Computed values

* Rh$_2$NiCu$_4$ (I4/mmm): HSE06 hybrid DFT (remark: doubtful: the cell isn't fully relaxed) lowest optical phonon at the zone centre (negative if imaginary) -56.06 cm⁻¹
* Ca$_2$SF$_2$ (P$\bar{3}$m1): HSE06 hybrid DFT calculated band gap 4.76 eV
* RbVCl$_6$ (F$\bar{4}$3m): HSE06 hybrid DFT volume 32.0 Å³/atom
* ZnO (I4/m): DFT (PBEsol) volume 14.0 Å³/atom [lab value: ZnO (P63mc): volume = 11.90 Å³/atom (293 K, diffraction)]
* MgRuSn$_2$O$_6$ (C2/m): r2SCAN meta-GGA (remark: doubtful: it relaxed to a cell whose proportions differ from the given one's by over 8%) volume 11.5 Å³/atom
* Ru$_2$CoAl$_3$ (P4/mmm): PET-OMat-S (machine-learned potential) bulk modulus 185 GPa
* CoRuAu$_2$ (I$\bar{4}$m2): DFT-LDA volume 14.4 Å³/atom
* Ti$_2$Pt$_2$GeSi (R3m), -2% biaxial strain parallel to (0001): DFT (PBEsol) (remark: doubtful) static dielectric constant 23.1
* Ti$_2$MoIr (Fm$\bar{3}$m): r2SCAN meta-GGA volume 15.1 Å³/atom
* CsK2Br3 (I4/mmm): rSCAN (remark: doubtful) hole mass (harmonic mean over directions) 1.447 m_e
* Cu2Bi2O2SSe (P4mm), +2.4% uniaxial strain along [001], other dimensions held: rVV10 (remark: without LO-TO splitting) highest zone-center phonon 406 cm-1
* Rb2Cd2SnTe4 (C2/m): PBE0 calculated band gap 2.15 eV
* CdTlGaSe$_2$Te$_2$ (C2): r2SCAN meta-GGA (remark: doubtful) static dielectric constant 13.7
* Ba$_2$Ga$_2$O$_5$ (Imma): HSE06 hybrid DFT volume 14.4 Å³/atom
* Ga$_5$P$_2$AsSb$_2$ (R3m): MACE-MPA-0 (machine-learned potential) formation energy -0.25 eV/atom
* Z-phase TaCrN: r2SCAN meta-GGA formation energy -0.82 eV/atom